Calculated properties

When LaLuS2Cl2 [R3m] (at 6 GPa) is calculated with LAK, the theoretical lowest direct band-gap energy E_dir is 3.560 eV. When BaPbH6 [R-3m] (at 16 GPa) is calculated with WC (remark: doubtful: the gap is so narrow that the bands may be crossed or inverted), the theoretical lowest direct band-gap energy E_dir is 1.529 eV. When Ba3HfSnO7 [I4mm] (at the lattice parameters of Sr3HfSnO7) is calculated with DFT (PBEsol), the theoretical lowest direct band-gap energy E_dir is 3.845 eV. When RbZn2BO3F2 [R32] is calculated with r2SCAN meta-GGA, the theoretical lowest direct band-gap energy E_dir is 4.458 eV. We ran PBE0@PBE on InGa5P6 [P3m1] (+1.8% shear strain between [1-100] and [11-20]) and found that its theoretical lowest direct band-gap energy E_dir is 2.311 eV. When Ba2HfPbO6 [P4/mmm] is calculated with r2SCAN meta-GGA, the theoretical lowest direct band-gap energy E_dir is 1.198 eV. We ran GLLB-SC on MgHg3Ge2Se8 [C2] and found that its theoretical lowest direct band-gap energy E_dir is 1.180 eV. When MgZnO2 [R3m] (at 0.5 GPa) is calculated with PBE0@PBE, the theoretical lowest direct band-gap energy E_dir is 4.200 eV. Measurements on MgZnO2 (alloy, P63mc) find a band gap of 4.5 eV (film). When Al4P3N [P-43m] is calculated with DFT-LDA, the theoretical lowest direct band-gap energy E_dir is 0.559 eV. When Sn2GeSi [P-4m2] (at 3 GPa) is calculated with DFT (PBEsol) (remark: doubtful: the gap is so narrow that the bands may be crossed or inverted), the theoretical lowest direct band-gap energy E_dir is 0.255 eV. When Ba3ZrSn2O9 [P-3m1] is calculated with HSE06 hybrid DFT, the theoretical lowest direct band-gap energy E_dir is 4.861 eV. When Cd4S3Te [P3m1] is calculated with PBEsol0, the theoretical lowest direct band-gap energy E_dir is 1.063 eV.